Benchmark for HgWO4 (C2/c)

Highest zone-center phonon (calculated without LO-TO splitting)
- expt.: 924 cm⁻¹ (powder, Raman scattering at ambient pressure)
- calculated, HSE06 hybrid DFT: 977 cm⁻¹
- calculated, r2SCAN+D4: 939 cm⁻¹
- calculated, r2SCANh: 960 cm⁻¹
- calculated, r2SCAN meta-GGA: 939 cm⁻¹

Volume
- expt.: 13.47 Å³/atom (295 K, diffraction)
- calculated, r2SCAN+rVV10: 13.33 Å³/atom
- calculated, r2SCANh: 13.58 Å³/atom
- calculated, HSE06 hybrid DFT: 14.01 Å³/atom
- calculated, r2SCAN+D3(BJ): 13.47 Å³/atom
- calculated, r2SCAN+U: 13.67 Å³/atom
- calculated, r2SCAN meta-GGA: 13.68 Å³/atom
- calculated, DFT (PBE): 14.56 Å³/atom
- calculated, DFT (PBEsol): 13.55 Å³/atom
- calculated, PET-OMAD-S (machine-learned potential): 14.22 Å³/atom
- calculated, CHGNet 0.3.0 (machine-learned potential): 14.51 Å³/atom
- calculated, r2SCAN+D4: 13.51 Å³/atom

Bulk modulus
- expt.: 72.7 GPa (powder, high-pressure X-ray diffraction to 16 GPa)
- calculated, r2SCAN+U: 81 GPa
- calculated, r2SCAN+rVV10: 91 GPa
- calculated, r2SCAN meta-GGA: 80 GPa

Density
- expt.: 9.212 g/cm³ (monoclinic)
- calculated, r2SCANh: 9.13 g/cm³
- calculated, r2SCAN+U: 9.08 g/cm³
- calculated, r2SCAN+D4: 9.19 g/cm³
- calculated, DFT (PBE): 8.52 g/cm³
- calculated, r2SCAN meta-GGA: 9.07 g/cm³
- calculated, r2SCAN+rVV10: 9.31 g/cm³
- calculated, DFT (PBEsol): 9.16 g/cm³
- calculated, HSE06 hybrid DFT: 8.86 g/cm³

Formation energy
- expt.: -937 kJ/mol, or -1.62 eV/atom (formation enthalpy, 298 K)
- calculated, DFT (PBEsol): -1.593 eV/atom
- calculated, r2SCAN+U: -1.649 eV/atom
- calculated, r2SCAN+D4: -1.73 eV/atom
- calculated, the RPA on formation and cohesion (on r2SCAN's orbitals): -1.64 eV/atom
- calculated, HSE06 hybrid DFT: -1.54 eV/atom
- calculated, r2SCAN+D3(BJ): -1.712 eV/atom
- calculated, r2SCAN+rVV10: -1.74 eV/atom
- calculated, DFT (PBE): -1.553 eV/atom
- calculated, r2SCANh: -1.68 eV/atom
- calculated, r2SCAN meta-GGA: -1.705 eV/atom